Q: What does r2SCAN give for CaDyTiTaO₄N₂ (No. 7) (remark: 4f levels left out)?
A: The calculated energy band gap is 2.0 eV.

Task: estimate the r2SCAN result for MnCo₃ (No. 123).
Answer: net magnetization 2.3 μ_B/atom
Experiment gives Co0.75Mn0.25 (alloy, Fm-3m) a saturation moment per atom of 0.5 μB (magnetisation).

Task: estimate the r2SCAN result for cobalt arsenide sulfide (No. 61).
Answer: atomic volume 15 Å³/atom
Experimentally, CoAsS (Pca21) has a volume of 14.51 Å³/atom (diffraction).

Task: estimate the r2SCAN result for Cr₃N₂ (No. 139).
Answer: net magnetization 0.4 μ_B/atom

Q: What does r2SCAN give for magnesium germanium diphosphide (No. 122) (temperature: 300)?
A: The lattice thermal conductivity along [001] at 300 K obtained by solving the BTE with r2SCAN force constants is 25.87 W m-1 K-1 and the r2SCAN isotope effect P = (κ_pure − κ_nat)/κ_nat on the lattice thermal conductivity at 300 K is 5.6 %.

Task: estimate the phonons at Γ and the response to a field (r²SCAN) result for InGaTe5 (I-4) (temperature: 600, bands: hse06, carriers: electrons, doping: 19).
Answer: ε_static as supplied to AMSET 21.7 and effective polar optical phonon energy 17 meV

Task: estimate the r2SCAN result for Mg6SnO3 (P-3m1).
Answer: r2SCAN electron-phonon resistivity at 300 K in the lowest-resistivity direction 10.12 micro-ohm cm, resistivity anisotropy ρ_max/ρ_min (r2SCAN) 2103.4, electrical resistivity due to phonon scattering at 77 K, calculated with Ziman's formula and the r2SCAN functional 2.62 micro-ohm cm, temperature coefficient of resistivity (TCR) due to electron-phonon scattering at 300 K, calculated with r2SCAN 0.364 % per K, r2SCAN Drude scattering time τ at 300 K 11.3 fs and r2SCAN plasma frequency 5.35 eV

Q: What does r2SCAN give for Sc2Mg5N (R-3m)?
A: The B_0 is 55 GPa.

Q: What does r²SCAN+rVV10 give for Zn3InPSe3 (R3m)?
A: The E_form is -0.7 eV atom⁻¹.

Q: What does r²SCAN+rVV10 give for ordered Cs₂Te₁.₅Se₀.₅S(010) (No. 1)?
A: The surface energy is 0.3 J/m2.

Q: What does r2SCAN give for the (01-11) surface of CaZn2N2 (P-3m1)?
A: The surface energy is 0.9 J/m2.

Task: estimate the r2SCAN result for manganese aluminum germanide(111̄) (No. 44).
Answer: work function φ 4.2 eV